First-principles data

Zn2Mg2BaGe2 (#166)
functional: PBEsol
volume: 21.3 Å³ per atom

Zr3Pd5 (P4/mmm)
functional: PBEsol
volume: 17.1 Å³ per atom

ZnTe (F-43m)
functional: PET-OMat-S (machine-learned potential)
volume: 29.5 Å³ per atom
experimental value: volume 28.22 Å³/atom (diffraction)

LaCN2Cl (P21/m)
functional: PBEsol
volume: 15.5 Å³ per atom
experimental value: volume 15.92 Å³/atom (diffraction)

Al2PdCaGe (#42)
functional: rMS-RPBEl
volume: 19.4 Å³ per atom

In6La (#125)
functional: r2SCAN
volume: 27.4 Å³ per atom

NbTa2 (#164)
functional: r2SCAN
volume: 18.1 Å³ per atom

HfAgZn (P-6m2)
functional: PBEsol
volume: 17.0 Å³ per atom

SnSSe (C2/c)
functional: HSE06+D3
volume: 25.1 Å³ per atom

In3Ir (#63)
functional: r2SCAN
volume: 20.9 Å³ per atom

SnTiHfSe3S3 (#8)
functional: r²SCAN+D3(BJ)
volume: 23.3 Å³ per atom

CsIF (#139)
functional: SevenNet-l3i5+D3(BJ) (machine-learned potential)
volume: 34.3 Å³ per atom